Within rigid-ion Morse (force field), Ca2SiO4 [Pbam] (remark: without LO-TO splitting) is found to have a highest-frequency Γ mode without LO–TO splitting of 869 cm^-1. VNb2Rh3 [P4/mmm] (lattice fixed to that of TaNb2Rh3) was studied in SevenNet-l3i5 (machine-learned potential) (remark: without LO-TO splitting), where its highest-frequency Γ mode without LO–TO splitting equals 186 cm^-1. Within PET-OMat-S (machine-learned potential), InGa2N2As [P3m1] (at 15 GPa) (remark: without LO-TO splitting) is found to have a highest-frequency Γ mode without LO–TO splitting of 683 cm^-1. LaTaO4 [I41/a] (biaxially strained by +3.6% in the (001) plane) was studied in HSE06 (remark: without LO-TO splitting), where its highest-frequency Γ mode without LO–TO splitting equals 825 cm^-1. In experiments on unstrained LaTaO4 (P21/c), the highest zone-centre phonon is 832 cm⁻¹ (polycrystal, 97.5% dense, infrared reflectivity fit). GaAl3As2PSb [Pm] (-0.5% biaxial strain in the (001) plane) was studied in PBEsol (remark: without LO-TO splitting), where its highest-frequency Γ mode without LO–TO splitting equals 406 cm^-1. ScAuZnAl [F-43m] was studied in HSE06 (remark: without LO-TO splitting), where its highest-frequency Γ mode without LO–TO splitting equals 239 cm^-1. PbZrO3 [P21/m] (at 4 GPa) was studied in PBEsol (remark: without LO-TO splitting), where its highest-frequency Γ mode without LO–TO splitting equals 654 cm^-1. Ca2Zn2SiAs [P-6m2] was studied in PBEsol (remark: without LO-TO splitting), where its highest-frequency Γ mode without LO–TO splitting equals 334 cm^-1. WRu3 [Cmmm] (lattice fixed to that of WMo3) was studied in PBEsol (remark: without LO-TO splitting), where its highest-frequency Γ mode without LO–TO splitting equals 152 cm^-1. CaAl2S4 [P-42m] was studied in HSE12 (remark: without LO-TO splitting), where its highest-frequency Γ mode without LO–TO splitting equals 506 cm^-1. Ti2ZnGa [I4/mmm] was studied in PBEsol (remark: without LO-TO splitting), where its highest-frequency Γ mode without LO–TO splitting equals 282 cm^-1. Within PET-OMat-S (machine-learned potential), LaCd3Al2 [P6/mmm] (remark: without LO-TO splitting) is found to have a highest-frequency Γ mode without LO–TO splitting of 277 cm^-1.